We ran PBE+U on hexagonal CsNiF3 (space group P63/mmc) and found that its V/N is 18.4 Å^3/atom. Experiment gives it a volume of 17.60 Å³/atom (diffraction). When the Ti-W compound TiW (space group P2$_1$/m, monoclinic) (+0.5% biaxial strain in the (001) plane) is calculated with r2SCAN meta-GGA, the V/N is 16.2 Å^3/atom. When ordered InSb$_{0.75}$As$_{0.25}$ (space group Amm2, orthorhombic) is calculated with DFT (PBE), the V/N is 34.7 Å^3/atom. When Mg$_3$B$_2$CrO$_8$ (space group Pc, monoclinic) is calculated with PBE+U, the V/N is 9.8 Å^3/atom. When alpha-Ta$_2$C (space group P$\bar{3}$m1, trigonal) (-1.5% biaxial strain in the (0001) plane) is calculated with r2SCAN meta-GGA, the V/N is 13.6 Å^3/atom. In the lab, unstrained Ta2C (P-3m1) shows a volume of 13.77 Å³/atom (293 K, diffraction). We ran DFT (PBEsol) on elpasolite Cs2LiYCl6 (space group Fm-3m) (-1% uniaxial strain along [110]) and found that its V/N is 27.7 Å^3/atom. Experiment gives unstrained Cs2LiYCl6 (Fm-3m) a volume of 28.82 Å³/atom (diffraction). We ran PET-MAD-S 1.6 (machine-learned potential) on ordered In$_{0.5}$Al$_{0.5}$Sb (space group P$\bar{4}$m2, tetragonal) (+1% uniaxial strain along [100]) and found that its V/N is 32.3 Å^3/atom. We ran r2SCAN meta-GGA on the Ni-Au-Sn compound Ni$_2$AuSn (space group Fm$\bar{3}$m, cubic) and found that its V/N is 14.4 Å^3/atom. We ran DFT-LDA on the Mg-Pd-Zn compound Mg$_2$PdZn (space group P4/mmm, tetragonal) (-2% uniaxial strain along [110]) and found that its V/N is 15.5 Å^3/atom. When spinel Ge$_3$N$_4$ is calculated with DFT (PBEsol), the V/N is 10.0 Å^3/atom. When WZ AlAs is calculated with r2SCAN meta-GGA, the V/N is 22.9 Å^3/atom. When AlAs (F-43m) is measured, the volume is 22.67 Å³/atom (diffraction). When spinel ZnCr2S4 (space group Fd-3m) (spins alternating (001) planes) is calculated with DFT (PBE), the V/N is 17.9 Å^3/atom. When ZnCr2S4 (Fd-3m) is measured, the volume is 17.72 Å³/atom (diffraction). When ordered CdS$_{0.875}$Se$_{0.125}$ (space group P3m1, trigonal) (+1.5% uniaxial strain along [1-100]) is calculated with Stillinger-Weber (force field), the V/N is 25.4 Å^3/atom. When the lithium zinc titanium hydride Li$_2$ZnTiH$_8$ (space group P$\bar{1}$, triclinic) is calculated with PET-OMat-S (machine-learned potential) (remark: doubtful: it relaxed to a cell whose proportions differ from the given one's by over 8%), the V/N is 9.6 Å^3/atom. When Si$_4$GeC$_3$ (space group Cm, monoclinic) (+1.5% uniaxial strain along [010]) is calculated with MACE-MPA-0 (machine-learned potential), the V/N is 13.0 Å^3/atom. When the lithium tantalum niobium oxide Li$_2$TaNbO$_6$ (space group R$\bar{3}$, rhombohedral) (-3.6% uniaxial strain along [0001]) is calculated with SevenNet-0 (machine-learned potential), the V/N is 10.9 Å^3/atom. We ran MACE-MPA-0+D3(BJ) (machine-learned potential) on Sc5InN6 (space group C2/m) (-1.6% biaxial strain in the (001) plane) and found that its V/N is 11.1 Å^3/atom. When ordered Mg$_{0.375}$Zn$_{0.625}$Te (space group Pm, monoclinic) is calculated with r2SCAN meta-GGA, the V/N is 30.5 Å^3/atom. When the niobium molybdenum sulfide NbMoS$_4$ (space group R3m, rhombohedral) (+0.8% uniaxial strain along [1-100]) is calculated with GFN1-xTB (tight binding), the V/N is 16.8 Å^3/atom. When the indium yttrium aluminum nitride In$_2$YAl$_3$N$_6$ (space group Cm, monoclinic) (+0.5% biaxial strain in the (001) plane) is calculated with PET-OMat-S (machine-learned potential), the V/N is 13.5 Å^3/atom. When the mercury zinc sulfide Hg$_2$ZnS$_3$ (space group I$\bar{4}$m2, tetragonal) is calculated with r2SCAN meta-GGA, the V/N is 23.7 Å^3/atom. When the vanadium niobium oxide VNbO$_4$ (space group Cmmm, orthorhombic) is calculated with DFT-LDA, the V/N is 10.5 Å^3/atom. When the cadmium mercury telluride CdHg$_5$Te$_6$ (space group C2, monoclinic) is calculated with PET-OMat-S (machine-learned potential), the V/N is 33.6 Å^3/atom. When BeSO$_4$ (space group I$\bar{4}$, tetragonal) is calculated with DFT (PBEsol), the V/N is 11.9 Å^3/atom. When it is measured, the volume is 11.59 Å³/atom (diffraction). We ran PET-MAD-S 1.6 (machine-learned potential) on 4H-ZnS (-0.75% biaxial strain in the (0001) plane) and found that its V/N is 19.4 Å^3/atom. Experimentally, unstrained ZnS (4-layer polytype, P63mc) has a volume of 19.81 Å³/atom (diffraction). When thorianite (ThO$_2$) is calculated with PBEsol+D3(BJ)-ATM, the V/N is 14.1 Å^3/atom. In the lab, ThO2 (Fm-3m) shows a volume of 14.57 Å³/atom (diffraction). We ran DFT (PBEsol) on ordered Ge$_{0.5}$Si$_{0.5}$O$_2$ (space group C222$_1$, orthorhombic) and found that its V/N is 14.6 Å^3/atom. When SrCaSTe (space group R3m, rhombohedral) (+2% uniaxial strain along [0001]) is calculated with revTPSS, the V/N is 30.1 Å^3/atom. When PdNi$_3$SiGe$_3$ (space group Pm, monoclinic) is calculated with DFT (PBEsol), the V/N is 13.5 Å^3/atom. We ran DFT (PBE) on L12 PtNi$_3$ (at 6 GPa) and found that its V/N is 11.9 Å^3/atom. When Ga$_2$AlBAs$_4$ (space group P3m1, trigonal) (-4.5% uniaxial strain along [1-100]) is calculated with PET-OMAD-S (machine-learned potential), the V/N is 20.0 Å^3/atom. When Ge$_2$ScGaTe$_5$ (space group P3m1, trigonal) (at 3 GPa) is calculated with rVV10, the V/N is 27.4 Å^3/atom.